formula & symmetry & system & method & remark & result & observed \\
\hline
Li$_{6}$Zn$_{5}$Mo$_{11}$N$_{22}$ & P3m1 & - & r²SCAN+rVV10 & - & width of the clear window above the lowest plasmon 0.00 eV; width of the hyperbolic range of photon energy 0.61 eV; chroma C* 4; lightness L* 65; redness a* -2; yellowness b* -4 & - \\
Tl$_{2}$GeTe$_{3}$ & P2$_{1}$/c & temperature: 600, bands: hse06, carriers: holes, doping: 19 & perturbation theory (r²SCAN) & - & electronic permittivity, as AMSET was given it 15.7 & - \\
Tl2PbVO4 & P21/m & temperature: 300 & hybrid DFT (HSE06) & - & share of the heat-carrying phonons' scattering that is by four-phonon collisions at 300 K by the Boltzmann equation in HSE06 14.8 %; free path beyond which half of the heat is carried at 300 K by the Boltzmann equation in HSE06 9.6 nm & - \\
Sr$_{2}$In & Pnma & - & DFT (r2SCAN) & - & energy of formation -0.42 eV per atom & - \\
L21 DyCu₂In & - & - & DFT (r2SCAN) & - & energy of formation -0.39 eV per atom & - \\
BeCdZn2P4 & P21 & - & DFT (r2SCAN) & - & net moment 0.00 μB per atom & - \\
CsCuO & I4/mmm & temperature: 300 & Boltzmann equation in PET-MAD, on a structure that the potential relaxed and DFT didn't & - & mean lattice thermal conductivity at 300 K by the Boltzmann equation in a learned potential 1.17 W/(m K); lattice thermal conductivity in its best direction at 300 K by the Boltzmann equation in a learned potential 1.36 W/(m K); lattice thermal conductivity in its worst direction at 300 K by the Boltzmann equation in a learned potential 1.07 W/(m K); ratio of the best direction's lattice thermal conductivity to the worst's at 300 K by the Boltzmann equation in a learned potential 1.27; mean lattice thermal conductivity with one isotope of each element at 300 K by the Boltzmann equation in a learned potential 1.17 W/(m K); mean width of the phonons, as a share of their frequency, at 300 K by the Boltzmann equation in a learned potential 4.39 % & - \\
(100)-oriented spinel ZnCo$_{2}$O$_{4}$ surface & - & nonmagnetic calculation & DFT (r2SCAN) & may be polar & surface energy 2.21 J/m² & - \\
CoRh$_{2}$O$_{4}$ & P2$_{1}$/m & - & r²SCAN+U & - & largest atomic moment 2.49 μB; magnetisation 0.00 T; lead of parallel spins over the best other order -7 meV per magnetic atom & CoRh2O4 (cubic spinel, Fd-3m): ordered moment 3.11 μB (for Co, 4 K, neutron powder diffraction) \\
CuBO$_{3}$ & Pnma & temperature: 300 & hybrid DFT (HSE06) & - & lattice thermal conductivity along c at 300 K by the Boltzmann equation in HSE06 3.64 W/(m K) & - \\
WO$_{2}$ & R3m & - & r²SCAN+rVV10 & - & energy of formation -2.09 eV per atom & WO2 (monoclinic, P21/c): formation enthalpy -589.5 kJ/mol, or -2.037 eV/atom (298 K) \\
NaBa7Fe2Ti3Nb3O24 & R3m & - & PBEsol+U, of the electrons alone, at long wavelengths & - & refractive index 2.493; birefringence 0.000 & - \\